Computed values

According to EAM (force field), fcc titanium has a cell volume per atom of 17.9 Å³/atom. When Ti (P63/mmc) is measured, the volume is 17.66 Å³/atom (diffraction).
At the SevenNet-0 (machine-learned potential) level, Al₂YLaO₆ in I4̄2m (at 16 GPa) shows a cell volume per atom of 10.0 Å³/atom.
At the PBEsol level, InCu in R3̄m shows a cell volume per atom of 17.3 Å³/atom.
At the LDA level, ordered Cs₀.₅Na₀.₅F in P4/mmm shows a cell volume per atom of 20.3 Å³/atom.
According to PET-OMAD-S (machine-learned potential), Ta2TiC3 in P-3m1 has a cell volume per atom of 10.6 Å³/atom.
According to r²SCAN, In2Al2As3P in Pm has a cell volume per atom of 24.8 Å³/atom.
At the r²SCAN level, siderite (iron carbonate) in R3̄c shows a cell volume per atom of 9.6 Å³/atom. Experimentally, FeCO3 (R-3c) has a volume of 9.76 Å³/atom (diffraction).
According to PBE, magnesium metastannate in I4/mcm has a cell volume per atom of 12.2 Å³/atom.
At the SevenNet-0+D3(BJ) (machine-learned potential) level, ordered Hf₀.₂₅Zr₀.₂₅Ti₀.₅S₂ in Cmm2 shows a cell volume per atom of 20.8 Å³/atom.
At the SevenNet-0 (machine-learned potential) level, RbCsSiBrI₅ in Imm2 (+2.4% biaxial strain in the (001) plane) shows a cell volume per atom of 42.9 Å³/atom.
According to PET-OMAD-S (machine-learned potential), ordered Sn₀.₅Ge₀.₅Si₂N₄ in Pm (-1.2% uniaxial strain along [100]) has a cell volume per atom of 11.6 Å³/atom.
According to PBEsol, ferroelectric orthorhombic hafnia (+2% uniaxial strain along [100]) has a cell volume per atom of 11.0 Å³/atom. Measurements on unstrained HfO2 (P21/c) find a volume of 11.53 Å³/atom (diffraction).